Simulation summary

Co2BaGe2(100) surface (I4/mmm, no. 139), 9.9 Å thick; hybrid DFT (HSE06) (remark: doubtful: it includes the strain energy of another functional's geometry); specific surface energy: 1.45 J/m2
orthorhombic antiperovskite Ba3GeO(001) surface, 14.9 Å thick; HISS; calculated band-gap energy: 0.41 eV; vs experiment: bulk Ba3GeO (orthorhombic inverse perovskite, Pnma): band gap 0.58 eV (ceramic, 300 K, diffuse reflectance)
cubic TiSrO3 (Pm-3m, no. 221), gadolinium at the strontium position (Gd_Sr), on 1 of 8 sublattice sites; DFT (PBEsol); lattice parameter a: 3.886 Å
As5Te7I (P1, no. 1), silicon at the arsenic position (Si_As) (site 1 of 5), on 1 of 10 sublattice sites; r²SCAN+D3(BJ); energy of substitution: 0.57 eV
Zr6N5O(010) surface (C2/m, no. 12), 9.7 Å thick; BLYP; D(E) averaged from about 0.2 eV below to about 0.2 eV above EF: 0.568 states/eV per atom
Al6CuNi3 (P3m1, no. 156); hybrid DFT (HSE06); K0: 134 GPa
TaVO4 (I-4m2, no. 119), titanium at the vanadium position (Ti_V), on 1 of 5 sublattice sites; DFT (PBEsol); D(E) averaged from about 0.4 eV below to about 0.4 eV above EF: 0.448 states/eV per atom; spin polarization P close to the Fermi level: 85.47 %; M_tot per cell: 8.402 μB; maximum site-projected spin moment: 1.606 μB
Ir2TaZr(110) surface (P4/mmm, no. 123), 6.3 Å thick; hybrid DFT (HSE06); D(E) averaged from about 0.2 eV below to about 0.2 eV above EF: 0.628 states/eV per atom
Hf5N4 (I4/m, no. 87); r²SCAN+D3(BJ); D(E) averaged from about 0.2 eV below to about 0.2 eV above EF: 0.411 states/eV per atom
BaCaC2O6 (P21/m), (010) surface, 10.4 Å film; DFT (r2SCAN); calculated Eg^dir: 4.737 eV
AgAl5 (P4/mmm), Sn substituting for Al (site 1 of 3), 1 in 20; DFT (r2SCAN); energy of substitution: 0.95 eV
Ga3Co4Ru (P4/mmm, no. 123); BEEF-vdW; net spin moment: 0.18 μ_B/atom
4H-NbSe2 (P-6m2), Te substituting for Se (site 3 of 4), 1 in 24; r²SCAN+D3(BJ); energy of substitution: 0.77 eV
HfW3C4 (P-1), Zr substituting for W (site 2 of 2), 1 in 12; r²SCAN+SOC (remark: doubtful: it includes the strain energy of another functional's geometry); energy of substitution: -3.13 eV
V4WIr5 (P4/mmm), (110) surface, 5.8 Å film; hybrid DFT (HSE06); calculated band-gap energy: 0.00 eV
Bi2Si3O9 (P6_3/m, no. 176), lutetium at the bismuth position (Lu_Bi), on 1 of 4 sublattice sites; mBEEF (remark: doubtful: it includes the strain energy of another functional's geometry); energy of substitution: -5.80 eV
Ca3Cu2O5 (Immm); DFT (r2SCAN); D(E) averaged from about 0.4 eV below to about 0.4 eV above EF: 0.188 states/eV per atom
CsRb2CdF5 (Immm); DFT (PBEsol); E_f: -2.55 eV/atom
Hf3N4(001) surface (C2/m, no. 12), 10.8 Å thick; hybrid DFT (HSE06); nearest-neighbor distance averaged over all atoms: 2.085 Å; slab thickness between the outermost nuclei: 9.031 Å; min. internuclear distance: 2.017 Å
Ag4ScY(100) surface (Cmmm, no. 65), 5.1 Å thick; rev-vdW-DF2; work function: 3.74 eV
Y3Mg2 (P4/mmm, no. 123), neutral magnesium vacancy defect (Vac_Mg) (site 1 of 2), supercell of 40 atoms, under yttrium-rich conditions; PET-OMat-S (machine-learned potential); E_form: 1.26 eV
MgYRh (P31m), Hf substituting for Y, 1 in 9; PET-OMat-S (machine-learned potential); energy of substitution: 0.48 eV
Cu4RhMg5 (P4/mmm, no. 123), silver at the magnesium position (Ag_Mg) (site 2 of 3), on 1 of 20 sublattice sites; optB86b-vdW (remark: doubtful: it includes the strain energy of another functional's geometry); energy of substitution: 0.28 eV
ZrSSe (Pm, no. 6), niobium at the zirconium position (Nb_Zr) (next to 4 S and 2 Se), on 1 of 8 sublattice sites; BEEF-vdW (remark: doubtful); energy of substitution: 2.12 eV